r²SCAN+U shifted to the HSE06 gap gives MnAu₂F₈ (P2₁/c) a calculated absorption edge offset above Eg of 0.02 eV, an absorption threshold for vertical transitions at α = 10 μm⁻¹ of 2.89 eV, a direct-transition absorption coefficient α(589 nm) of 0.00 per μm and a η_max of an ideal 0.5 μm thick solar cell (direct transitions only) of 8.8 %.
r2SCAN predicts that the 99Ru Mössbauer spectrum of MgRuGe2 (Cmcm) has a Ru isomer shift relative to Ru metal of -0.44 mm/s, a nuclear quadrupole coupling constant of ruthenium of 0.67 mm/s, a Ru-site Vzz of 8.65 ×10²¹ V/m² and a ruthenium electric field gradient (EFG) asymmetry parameter of 0.20.
r2SCAN predicts that recoil-free γ-ray resonance absorption by osmium-189 in double perovskite NaLa₂OsO₆ has a δ(Os) relative to the ¹⁸⁹Ir source of -0.15 mm/s.
r²SCAN+U+rVV10 gives SrMnCl5 (C2/c) a formation energy per atom of -1.89 eV atom⁻¹.
r²SCAN+rVV10 gives epsilon-indium monoselenide a hole effective mass in the ab plane of 1.6 m₀ and a hole effective mass along [001] of 0.11 m₀. Experimentally, InSe (3-layer polytype, R3m) has a hole mass of 0.73 m_e (in the basal plane, photoluminescence of acceptor levels). Experimentally, InSe (gamma-rhombohedral, R3m) has a hole mass of 0.17 m_e (along c, quoted measured value from earlier work).
r2SCAN predicts that Na₃Sr₂TaO₆ (C2/m) has a shortest Ta–O bond length of 2.02 Å, a shortest Na–O bond length of 2.34 Å and a shortest Sr–O bond length of 2.47 Å.
r2SCAN gives LaCu3Zn2 (Cmcm) a cell volume per atom of 16.8 Å^3/atom.
r2SCAN gives Ag₂ZnIn₂ (C2/c) a σ_abs/V for a small spherical nanoparticle in water at λ = 400–700 nm of 8.1 μm²/μm³ and a σ_abs/V for a small spherical nanoparticle in water at λ = 700–1350 nm of 1.9 μm²/μm³.